Simulation summary

## TaW6 (R-3)
PET-MAD-S 1.6 (machine-learned potential) results
B0: 221 GPa

## beta-uranium disilicide (P6/mmm), (11-20) surface plane, 4.0 Å thick film
r2SCAN meta-GGA results
electron work function: 4.17 eV
lab value: USi2 (phase not stated): work function = 3 eV (thermionic emission)

## KMgAuSe2 (P2/c), neutral Mg_Au defect, 30 atoms per supercell, pure elements as reference
r2SCAN+D3(BJ) results
remark: doubtful
ΔEf: -0.55 eV

## NbIrCuAl (F-43m), (110) surface plane, 8.7 Å thick film
DFT (PBEsol) results
surface energy per unit area: 2.16 J m-2

## Ta3Mo3C4 (P4mm), (110) surface plane, 8.8 Å thick film
DFT (PBEsol) results
electronic DOS in a window of about ±0.2 eV centered on the Fermi energy: 0.496 states/eV per atom

## MgLaPd2Ga (I-4m2), Ge_Ga defect, substituted fraction x = 1/5
SG4 results
substitution energy: -0.02 eV

## Mg2Cr3GaS8 (R-3m), neutral Mg_Cr defect, 28-site supercell
SOGGA results
remark: not the ground state
M_tot per cell: 14.01 μ_B
largest single-site spin moment (m_max): 2.854 μ_B

## Nb2Au, (100) film, about 8 Å thick, with W for the outermost Nb
DFT (PBEsol) results
mean distance to the closest neighbouring atom: 2.695 Å
separation of the outermost nuclei along the surface normal: 6.992 Å
substituent–host NN distance in the slab: 2.553 Å

## V4Pd5 (I4/mmm)
MEAM (force field) results
G_VRH: 55.09 GPa
Hill-averaged Young's modulus: 151.1 GPa
elastic stiffness constant C11: 300.1 GPa
elastic stiffness constant C12: 125.1 GPa
elastic stiffness constant C13: 170.0 GPa
elastic stiffness constant C33: 238.6 GPa

## EuRu2As2 (I4/mmm), (101) surface plane, 7.7 Å thick film
DFT (PBEsol) results
electron work function: 4.63 eV

## PdAl (P213)
HISS results
electronic DOS in a window of about ±0.4 eV centered on the Fermi energy: 0.225 states/eV per atom

## Y3PdAuAgIn3 (P3), neutral Y_In defect, 27-site supercell
DFT (PBEsol) results
electronic DOS in a window of about ±0.4 eV centered on the Fermi energy: 0.509 states/eV per atom

## SrLaAuGe (F-43m), neutral V_La defect, 32-site supercell
DFT (PBEsol) results
electronic DOS in a window of about ±0.4 eV centered on the Fermi energy: 0.473 states/eV per atom

## Cu2ZnSnS3Se (P1), O_S defect (site 2 of 3), substituted fraction x = 1/12
r2SCAN meta-GGA results
substitution energy: -0.38 eV

## ilmenite-type ZnSnO3 (R-3), Cr substituting for Sn, 1 in 8
r2SCAN0 results
calculated maximum bandgap in the neighbourhood of the Fermi energy: 3.688 eV
calculated HOMO-LUMO energy gap ΔEHL: 3.688 eV
M_tot per cell: 2 μ_B
largest single-site spin moment (m_max): 1.812 μ_B
lab value: undoped ZnSnO3 (R-3): optical gap = 3.7 eV (at an unstated temperature, by optical absorption)

## La2Ir3NiP4 (P-4m2), neutral La vacancy, 40-atom cell, from the pure elements
r2SCAN-L results
remark: doubtful: it includes the strain energy of another functional's geometry
ΔEf: 4.66 eV

## Ta4Mn (I4/m)
DFT (PBEsol) results
lowest ω_opt(Γ) (< 0 if imaginary): 120.5 cm^-1

## In3Ga3As5Sb (Pmm2), Bi_Sb defect, substituted fraction x = 1/4
optPBE-vdW results
calculated HOMO-LUMO energy gap ΔEHL: 0.000 eV

## Cu2Al, thin film exposing the (001) face, thickness ≈ 11 Å, Sn substituted for the outermost Al
DFT (PBEsol) results
mean distance to the closest neighbouring atom: 2.534 Å
separation of the outermost nuclei along the surface normal: 10.22 Å
substituent–host NN distance in the slab: 2.657 Å

## cobalt distannide (I4/mcm)
PET-OMat-S (machine-learned potential) results
heat of formation: -0.07 eV atom⁻¹

## chalcopyrite cadmium silicon diarsenide (I-42d)
DFT (PBEsol) results
hole effective mass (harmonic mean over directions): 0.103 m_0
G_VRH: 32.22 GPa
Hill-averaged Young's modulus: 83.39 GPa
elastic stiffness constant C11: 100.6 GPa
elastic stiffness constant C12: 50.95 GPa
elastic stiffness constant C13: 54.45 GPa

## Y6GaBi2 (P-62m)
r2SCAN meta-GGA results
unit-cell parameter a: 8.348 Å
unit-cell parameter c: 4.312 Å

## sodium manganese orthosilicate (Pc), Li_Na defect (site 1 of 2), substituted fraction x = 1/8
N12 results
M_tot per cell: 20 μ_B
largest single-site spin moment (m_max): 4.342 μ_B

## CuGeNO (Pmc21), (110) surface plane, 8.4 Å thick film
TASK results
electron work function: 5.30 eV

## TlYbS2 (R-3m), neutral H interstitial, 28-atom cell, from the pure elements
HSE06 hybrid DFT results
remark: doubtful: it includes the strain energy of another functional's geometry
ΔEf: 1.60 eV

## LaZnF5 (C2/c), neutral O interstitial, 28-atom cell, from the pure elements
r2SCAN+D3(BJ) results
ΔEf: 2.32 eV

## K2CdGeO4 (I-4)
HSE06 hybrid DFT results
calculated energy gap: 4.05 eV

## Y5SiSe5 (P-1), neutral V_Y defect (site 3 of 3), 33 atoms per supercell, pure elements as reference
DFT-LDA results
remark: doubtful: it includes the strain energy of another functional's geometry
ΔEf: 4.70 eV

## Al3B2P5 (R3m)
AM05 results
calculated maximum bandgap in the neighbourhood of the Fermi energy: 0.840 eV
calculated HOMO-LUMO energy gap ΔEHL: 0.840 eV

## Ag3In7Sn2 (P3m1)
DFT (PBEsol) results
unit-cell parameter a: 3.224 Å
unit-cell parameter c: 30.91 Å

## PtPd3In4 (R-3m), neutral V_In defect (next to 5 Pd and 3 Pt), 32-site supercell
HSE06 hybrid DFT results
electronic DOS in a window of about ±0.4 eV centered on the Fermi energy: 0.289 states/eV per atom

## CoPt3 (I4/mmm), (100) surface, 5.7 Å film
r2SCAN meta-GGA results
surface energy per unit area: 2.05 J m-2